Simulation summary

crystal  space group  system  method  volume per atom [A^3/atom]  expt.
zincblende Si$_{0.5}$Ge$_{0.5}$  F$\bar{4}$3m  -  PET-MAD-S 1.6 (machine-learned potential)  21  -
CoSi  Pnma  -  PBE  12  -
Cd$_{2}$SnSeTe$_{2}$  P$\bar{3}$m1  -  LDA  26  -
PdTh$_{2}$  I4/mcm  -  r2SCAN+rVV10  26  volume = 26.48 Å³/atom (diffraction)
ZnCdMgO$_{3}$  P3m1  -1.5% [1$\bar{1}$00] uniaxial strain  CHGNet 0.3.0 (machine-learned potential)  11  -
MgCdAl4O8  F-43m  -  PBEsol  10  -
ScLiF$_{4}$  R$\bar{3}$m  pressure: 1.5 GPa  PBE  11  -
CrLaGe$_{3}$  P6$_{3}$/mmc  -1% equibiaxial strain in (0001)  CHGNet 0.3.0 (machine-learned potential)  19  unstrained CrLaGe3 (P63/mmc): volume = 19.20 Å³/atom (295 K, diffraction)
Ba2SrTi3O9  Amm2  -2.25% uniaxial strain along [100]  MACE-MPA-0 (machine-learned potential)  13  -
D019 GaTi$_{3}$  -  -0.75% equibiaxial strain in (0001)  r²SCAN  16  unstrained GaTi3 (P63/mmc): volume = 16.54 Å³/atom (diffraction)
ordered In$_{0.5}$Ga$_{0.5}$As$_{0.5}$Sb$_{0.5}$  P3m1  -  PBE  30  -
lithium-intercalated graphite (LiC$_{6}$)  -  +1.5% equibiaxial strain in (0001)  PBEsol  9  -
MgPbO2  P4mm  -  PBE+D3(BJ)  17  -
VTa$_{2}$N$_{3}$  P$\bar{6}$  -2.25% equibiaxial strain in (0001)  PET-OMat-S (machine-learned potential)  10  -
Ag$_{3}$Ca$_{3}$AsP$_{2}$  P$\bar{6}$2m  P$\bar{6}$2m site ordering, fraction of unlike pairs = 44%  PBEsol  20  -
GaAlPSb  Pmm2  -  r2SCAN+rVV10  24  -